Computed values

Measurements on TiO2 (P42/mnm) find a volume of 10.39 Å³/atom (300 K, diffraction).
Q: What does SevenNet-0 (machine-learned potential) give for pyrite TiO2?
A: The cell volume per atom is 9.7 Å3/atom.

Q: What does PBEsol give for Cd4Se3S (Pm-3m, No. 221)?
A: The cell volume per atom is 21.8 Å3/atom.

Q: What does LDA give for Na4SSe (P4/mmm, No. 123) ((001) in-plane biaxial strain of +2%)?
A: The cell volume per atom is 23.9 Å3/atom.

Task: estimate the PBEsol result for the hafnium molybdenum oxide HfMoO5 (Pm, No. 6) ((001) in-plane biaxial strain of -0.75%).
Answer: cell volume per atom 13.3 Å3/atom

Q: What does PBEsol give for MgSnO3 (R3c) (-3% uniaxial strain along [0001])?
A: The cell volume per atom is 11.0 Å3/atom.

Task: estimate the PET-OMat-S (machine-learned potential) result for AgCuCoSn (R3m).
Answer: cell volume per atom 15.7 Å3/atom

Q: What does RPBE give for the platinum palladium nickel silicide PtPdNi2Si4 (Pm, No. 6)?
A: The cell volume per atom is 14.1 Å3/atom.

Q: What does r2SCAN+D3(BJ) give for the molybdenum rhenium sulfide MoReS4 (Pm, No. 6) (+1% [100] uniaxial strain)?
A: The cell volume per atom is 17.8 Å3/atom.

As measured, Sr (Fm-3m) has a volume of 56.32 Å³/atom (diffraction).
Q: What does SevenNet-l3i5 (machine-learned potential) give for hcp Sr?
A: The cell volume per atom is 55.0 Å3/atom.

Experimentally, AlYO3 (P63/mmc) has a volume of 12.34 Å³/atom (diffraction).
Q: What does PBE give for the aluminum yttrium oxide AlYO3 (P3m1, No. 156)?
A: The cell volume per atom is 12.6 Å3/atom.

Task: estimate the MACE-MPA-0 (machine-learned potential) result for Al8P7As (R3, No. 146).
Answer: cell volume per atom 19.6 Å3/atom

Task: estimate the PBEsol result for the tantalum iron sulfide Ta3FeS6 (P6_322, No. 182) (-1.5% [0001] uniaxial strain).
Answer: cell volume per atom 15.7 Å3/atom

Task: estimate the SevenNet-0 (machine-learned potential) result for Sr2CuCoO6 (P4/mmm).
Answer: cell volume per atom 11.7 Å3/atom

In experiments on unstrained SrZrO3 (Pnma), the volume is 13.79 Å³/atom (diffraction).
Q: What does rigid-ion Morse (force field) give for cubic SrZrO3 (Pm-3m, No. 221) ((111) in-plane biaxial strain of +2%)?
A: The cell volume per atom is 14.7 Å3/atom.

Q: What does MACE-MPA-0 (machine-learned potential) give for PbHgSSe (P4/mmm)?
A: The cell volume per atom is 26.1 Å3/atom.

Q: What does SevenNet-l3i5 (machine-learned potential) give for Mg10GaAs (Amm2) (remark: doubtful: it relaxed to a cell whose proportions differ from the given one's by over 8%)?
A: The cell volume per atom is 21.7 Å3/atom.

Task: estimate the LDA result for LiInCo4Se8 (F-43m).
Answer: cell volume per atom 18.7 Å3/atom

Task: estimate the GFN1-xTB (tight binding) result for the gallium aluminum phosphide GaAl4P5 (Cm, No. 8).
Answer: cell volume per atom 21.6 Å3/atom

Task: estimate the PBE result for the terbium iron boride TbFe4B (P6/mmm, No. 191).
Answer: cell volume per atom 13.0 Å3/atom

Task: estimate the PET-OMat-S (machine-learned potential) result for the gallium aluminum phosphide GaAlP2 (P3m1, No. 156).
Answer: cell volume per atom 20.9 Å3/atom

Q: What does MACE-MPA-0 (machine-learned potential) give for the hafnium titanium niobium silicide HfTi2NbSi4 (Pmmm, No. 47) ((001) in-plane biaxial strain of -2.4%)?
A: The cell volume per atom is 15.3 Å3/atom.

Task: estimate the r²SCAN result for CrFePtNi intermetallic (Pmm2, No. 25) ((100) in-plane biaxial strain of +1.5%).
Answer: cell volume per atom 13.2 Å3/atom

Task: estimate the GFN1-xTB (tight binding) result for the tungsten molybdenum rhenium sulfide W2MoReS8 (Pmm2, No. 25) ((010) in-plane biaxial strain of -0.75%) (remark: doubtful: it relaxed to a cell whose proportions differ from the given one's by over 8%).
Answer: cell volume per atom 17.0 Å3/atom

Task: estimate the PBEsol result for Fe2RhCo intermetallic (Cmmm, No. 65) ((100) in-plane biaxial strain of +0.5%).
Answer: cell volume per atom 12.0 Å3/atom

When LaScO3 (Pnma) is measured, the volume is 13.31 Å³/atom (diffraction).
Q: What does PBE give for the lanthanum scandium oxide LaScO3 (P3m1, No. 156)?
A: The cell volume per atom is 14.1 Å3/atom.

In the lab, NbSi2 (P6422) shows a volume of 14.60 Å³/atom (diffraction).
Task: estimate the PBE+rVV10L result for C40 NbSi2.
Answer: cell volume per atom 14.7 Å3/atom

In experiments on unstrained SnTe (Fm-3m), the volume is 31.11 Å³/atom (diffraction).
Q: What does PBEsol give for rock-salt SnTe ((0001) in-plane biaxial strain of +0.75%)?
A: The cell volume per atom is 31.3 Å3/atom.

Task: estimate the PBE result for Cd2MnSn2 intermetallic (Imma, No. 74).
Answer: cell volume per atom 23.9 Å3/atom

Task: estimate the LDA result for the tin platinum telluride Sn3PtTe8 (C2/m, No. 12).
Answer: cell volume per atom 28.5 Å3/atom

Task: estimate the PBE result for the magnesium cadmium zinc oxide MgCdZnO3 (Cm, No. 8).
Answer: cell volume per atom 13.7 Å3/atom

As measured, BiOCl (P4/nmm) has a volume of 18.52 Å³/atom (diffraction).
Task: estimate the PBE+D3(BJ) result for matlockite-type BiOCl.
Answer: cell volume per atom 18.7 Å3/atom

Q: What does EAM (force field) give for Mo6PtAl intermetallic (P-4m2, No. 115) (+3% [100] uniaxial strain)?
A: The cell volume per atom is 16.5 Å3/atom.